We ran DFT-r2SCAN on Cd on the Al site (next to 5 Al, 8 Cu and 1 Zr) in ZrCu7Al5 (space group Cm) (1 in 10) and found that its mean density of states in a window of roughly ±0.4 eV centred on EF is 0.290 states/eV per atom.

When Hf on the Ti site in Ti4Co7Ge6 (space group Im-3m) (1 in 8) is calculated with PET-OMat-S (machine-learned potential), the energy of substitution is -0.28 eV.

We ran rev-vdW-DF2 on Cd substituting for Ta in 2H-TaS2 (space group P63/mmc) (1 in 8) (remark: doubtful: it includes the strain energy of another functional's geometry) and found that its energy of substitution is 4.25 eV.

When CdHg2SSe2 (space group Cmc21) is calculated with LC-ωPBE, the computed bandgap energy is 5.15 eV.

When a Zn2OSe(1 1 0) slab (space group I-42d) (7.2 Å film) is calculated with HSE12 (remark: doubtful: it includes the strain energy of another functional's geometry), the surface energy per unit area is 0.50 J/m².

When Fe4Si3Ge5 (space group C2) is calculated with DFT-PBEsol, the average volume per atom is 15.5 Å³ per atom.

When Ga on the Cd site in Ag2CdSiS4 (space group Pmn2_1) (1 in 4) is calculated with DFT-HSE06, the computed largest gap near EF is 1.102 eV, the computed HOMO-LUMO energy gap ΔEHL is 0.409 eV, the total spin magnetic moment of the cell is 1 Bohr magnetons and the largest on-site spin moment is 0.254 Bohr magnetons. Experiment gives undoped Ag2CdSiS4 (Pmn21) a band gap of 2.56 eV (powder, diffuse reflectance).

When PdAg5Sn2 (space group P3m1) is calculated with DFT-HSE06, the mean density of states in a window of roughly ±0.2 eV centred on EF is 0.288 states/eV per atom.